DFT results

| compound | space group | case | functional | average volume per atom [Å³ per atom] | expt. |
|---|---|---|---|---|---|
| CuInSiS4 | I-4 | -0.5% biaxial strain in the (001) plane | vdW-DF-cx | 21.3 | - |
| SiO2 | C2221 | +1.5% uniaxial strain along [001] | BKS (force field) | 15.1 | unstrained SiO2 (C2221): volume 15.08 Å³/atom (diffraction) |
| BCl3 | P63/m | at 3 GPa | r2SCAN+D3(BJ)-ATM | 20.9 | BCl3 (P63/m) at ambient pressure: volume 26.21 Å³/atom (diffraction) |
| tetragonal beryllium silver titanium sulfide (BeAg2TiS4) | I-42m | [100] axis strained uniaxially by -2% | PBEsol | 19.4 | - |
| trigonal Sn3S3Se2Te | P3m1 | - | rVV10 | 26.2 | - |
| trigonal PbCd2S2Te | P3m1 | - | LDA | 29.7 | - |
| rhombohedral ordered Sn0.5Ge2.5C | R3m | - | HSE06 | 18.6 | - |
| orthorhombic Ti-Au-Al compound TiAuAl | Immm | - | PBEsol | 15.9 | - |
| InAl3AsSb3 | Pm | - | PET-MAD-S 1.6 (machine-learned potential) | 29.1 | - |
| rock-salt PbTe | Fm-3m | +3.6% uniaxial strain along [111] | SG4 | 33.5 | unstrained PbTe (Fm-3m): volume 33.61 Å³/atom (298 K, diffraction) |
| tetragonal lutetium telluride (LuTe) | P4/nmm | - | LDA | 25.1 | LuTe (Fm-3m): volume 26.48 Å³/atom (diffraction) |
| orthorhombic Sc-Pt-Zn compound ScPt2Zn3 | Cmmm | - | HSEsol | 15.9 | - |